r2SCAN+U predicts that magnesium metavanadate [Pbca] has a surface energy weighted by Wulff facet area fractions of 0.48 J m⁻², an area fraction of the dominant facet family in the Wulff shape of 80 %, a particle flatness (Wulff model) of 1.04 and an energy of formation of a 5 nm nanocrystal of -2.482 eV atom⁻¹.
DFT-r2SCAN predicts that ThTeS [Pnma] has a B0 of 85 GPa.
DFT-r2SCAN gives TaRh2Pt [P4/mmm] (without spin polarization) a mean atomic volume of 14.8 Å³ per atom.
r2SCAN+rVV10 predicts that HfTi2O6 [Fddd] has a magnetic moment per atom of 0.00 Bohr magnetons per atom.
DFT-r2SCAN gives lanthanum oxide [Pnma] a mean atomic volume of 17.4 Å³ per atom. In the lab, La2O3 (Ia-3) shows a volume of 18.62 Å³/atom (diffraction).
r2SCAN with spin-orbit coupling, ΔSCF scaled to measurement predicts that LuSc3O6 [Ia-3] has a Bi³⁺ ¹S_0 → ³P_1 absorption energy of 3.27 eV.
DFT-r2SCAN predicts that BeAl4P4Se [Pmn2_1] has a B0 of 87 GPa.
DFT-r2SCAN gives TiNiRh2 [P63/mmc] (remark: the magnetic order is undecided) a magnetic moment per atom of 0.00 Bohr magnetons per atom.
DFT-r2SCAN gives KAlOS [Cmce] a theoretical band gap of 3.82 eV.
r2SCAN+rVV10 gives BaIr2P2 [I4/mmm] a density ρ of 9.83 g/cm3, an energy relative to competing phases of 22 meV atom⁻¹, a cohesive energy per atom of 5.87 eV atom⁻¹ and a DOS(EF) of 0.48 per eV per atom.
DFT-r2SCAN predicts that La3GdW6O24 [C2] (remark: the magnetic order is undecided) has a magnetic moment per atom of 0.21 Bohr magnetons per atom.
a learned potential, on a structure that the potential relaxed and DFT didn't predicts that Li3AlTe3 [Cmcm] has an equilibrium volume V0 from ML force field relaxation only (no DFT relaxation) of 28.18 Å³ per atom, a MLIP formation energy (MLIP-relaxed structure, no DFT relaxation) of -0.905 eV atom⁻¹ and a ML-potential decomposition energy (negative if stable, structure relaxed by the potential and not by DFT) of 113 meV atom⁻¹.
DFT-r2SCAN gives Sr19CuIn12 [Pm] (remark: the magnetic order is undecided) a largest site-resolved magnetic moment of 0.24 Bohr magnetons, a magnetisation μ0M of 0.00 T, a Fermi-level spin polarization magnitude of 39 % and an E(lowest non-FM order) − E(FM) of 3 meV per magnetic atom.
r2SCAN+rVV10 predicts that LiBiO3 [R-3] has a B0 of 74 GPa.
r2SCAN+rVV10 predicts that NaGaSe2 [Pna21] has a mh* along the lightest direction of 0.66 m_e, a highest hole effective mass in any crystal direction of 2.74 m_e, an absolute VBM offset between spin channels of 0.00 eV and a vertical energy spacing from the valence band edge to the next band below of 0.06 eV.
r2SCAN+rVV10 gives CsNbSe2 [P6_3/mmc] a density ρ of 6.34 g/cm3, an energy relative to competing phases of 119 meV atom⁻¹ and a cohesive energy per atom of 4.36 eV atom⁻¹.